With a learned potential (on structures that it relaxed and DFT didn't), we obtain for NaCuNb2S4 [P2/m] (ion: Na, by: vacancy, directions: 1) a migration barrier for Na by vacancies along the easiest path, by a learned potential of 0.73 eV.

Calculations on KNi2Ge2 [I4/mmm] with r2SCAN+rVV10 yield a density of 5.11 g/cm³, an energy above competing phases of 126 meV/atom, a cohesive energy of 3.93 eV/atom and a states at Fermi level of 0.53 per eV per atom.

With DFT-r2SCAN, we obtain for Ta₆Ni₁₆Be₇ [Fm3̄m, cubic] a magnetic moment of 0.00 μB/atom.

With r2SCAN+rVV10, we obtain for RbK3Ni2C4 [P-3m1] a density of 2.72 g/cm³, an energy above competing phases of 115 meV/atom and a cohesive energy of 4.34 eV/atom.

Experiment gives Li2MgGeO4 (orthorhombic Pmn2_1, Pmn21) a band gap of 5.47 eV (powder, 300 K, diffuse reflectance spectroscopy). Calculations on Li2MgGeO4 [C2221] with evGW0 yield a computed band gap of 7.27 eV.

Calculations on Na₂TlGdCl₆ [R3̄, rhombohedral] with r2SCAN+rVV10 yield a formation energy of -2.13 eV/atom.

Calculations on Cu2NbPN4 [Pc] with r2SCAN+rVV10 yield a density of 5.83 g/cm³, an energy above competing phases of 74 meV/atom and a cohesive energy of 5.19 eV/atom.

In the lab, VOF (rutile, P42/mnm) shows a density of 4.41 g/cm³ (X-ray density, X-ray cell). With r2SCAN+U, we obtain for VOF [Cm, monoclinic] a density of 4.33 g/cm³ and an energy above competing phases of 10 meV/atom.

Calculations on NbV₂O₆ [P4₂/mnm, tetragonal] with DFT-r2SCAN yield a largest atomic moment of 1.17 μB and a size of the spin polarisation at Fermi level of 100 %.

Calculations on elpasolite Rb₂KScF₆ with r2SCAN+rVV10 yield a magnetic moment of 0.00 μB/atom.

Calculations on BaP₂N₄ [P6₃22, hexagonal] with DFT-r2SCAN yield a shear modulus of 87 GPa and a Young's modulus of 221 GPa.

Calculations on Sr₄CoO₅ [Pmmm, orthorhombic] with DFT-r2SCAN yield a magnetic moment of 0.00 μB/atom.

Calculations on Hf2BN [Fd-3m] with DFT-r2SCAN yield a volume of 12.8 Å³/atom.

With DFT-r2SCAN, we obtain for V₂Sb [Pmmn, orthorhombic] a magnetic moment of 0.00 μB/atom.

Calculations on Y2Th2O7 [R-3m] with DFT-r2SCAN yield a volume of 14.2 Å³/atom.

With DFT-r2SCAN, we obtain for Sc₃Fe₄AlGe [I2₁2₁2₁, orthorhombic] a volume of 15.5 Å³/atom.

Calculations on Na2YScO4 [I-4m2] with DFT-HSE06 yield a computed least direct gap of 5.56 eV.

With DFT-r2SCAN, we obtain for CsFeMo₂O₈ [P3̄m1, trigonal] a magnetic moment of 0.00 μB/atom.

Calculations on Ni₂B [I4/mcm, tetragonal] with DFT-PBE yield a shear modulus of 101.3 GPa and a Young's modulus of 268 GPa.

Calculations on Ag₃Au₅S₄ [P1, triclinic] with r2SCAN+rVV10 yield a volume of 20.3 Å³/atom.

Calculations on Mg2Ni3GeO8 [R3m] with DFT-r2SCAN (remark: the magnetic order is undecided) yield a largest atomic moment of 1.26 μB, a magnetisation of 0.33 T, a size of the spin polarisation at Fermi level of 100 % and a lead of parallel spins over the best other order of 3 meV per magnetic atom.

Calculations on Ni3BeSi4 [R3m] with DFT-r2SCAN yield a magnetic moment of 0.00 μB/atom.

Calculations on Li2ZnO2 [C2] with DFT-HSE06 yield a magnetic moment of 0.00 μB/atom.

With DFT-r2SCAN, we obtain for Be₆B₂O₉ [C2, monoclinic] a density of 3.10 g/cm³, an energy above competing phases of 45 meV/atom and a cohesive energy of 6.39 eV/atom.